First-principles data

According to HSE06, ZnCr₂O₅ [Cmcm, #63] has a volume of 11 Å³ per atom.
At the r²SCAN level, ScFe [Pm3̄m, #221] shows a volume of 17 Å³ per atom.
At the r²SCAN+rVV10 level, AgCdSb₂Se₃S₂ [R3m, #160] shows a volume of 26 Å³ per atom.
According to r²SCAN, Hf₃Pb₂C₂ [P3̄m1, #164] has a volume of 19 Å³ per atom.
According to r²SCAN+rVV10, K3Al12O4N10 [P-42m] has a volume of 15 Å³ per atom.
According to r²SCANh, BiCu15CdZn8Ge7S32 [P1] has a volume of 19 Å³ per atom.
According to r²SCAN+rVV10, NiMnF₈ [Imm2, #44] has a volume of 11 Å³ per atom.
At the r²SCAN level, TaV2O6 [P42/mnm] shows a volume of 11 Å³ per atom.
At the r²SCAN+D4 level, TeSO₆ [P2₁, #4] shows a volume of 13 Å³ per atom.
According to r²SCAN0, K4Ta2Se9 [P-1] has a volume of 32 Å³ per atom.
According to r²SCAN, HfZn₂Al [P4/mmm, #123] has a volume of 16 Å³ per atom.
According to r²SCAN, Co₈Al₇ [I4/mmm, #139] has a volume of 11 Å³ per atom.
According to PBEsol, TlZrF₇ [P2₁/c, #14] has a volume of 15 Å³ per atom.
At the r²SCAN+rVV10 level, Cd₁₄TiTe₁₆ [P4̄2m, #111] shows a volume of 35 Å³ per atom.
According to r²SCAN, cubic BaSnO₃ [Pm3̄m, #221] has a volume of 14 Å³ per atom. As measured, it has a volume of 13.87 Å³/atom (diffraction).
At the r²SCAN level, Ni3CoTe8 [R-3m] shows a volume of 25 Å³ per atom.